Calculated properties

WMoS2Se2 (P-6m2), +3% biaxial strain in the (0001) plane by HSE06 hybrid DFT → theoretical bandgap 0.25 eV [expt.: WMoS2Se2 (alloy, P63/mmc): optical gap 1.74 eV (nanostructure, UV-Vis absorbance)]
Ba<sub>2</sub>LaFe<sub>3</sub>O<sub>9</sub> (P-3m1, no. 164), at 10 GPa by SCAN → theoretical bandgap 0.00 eV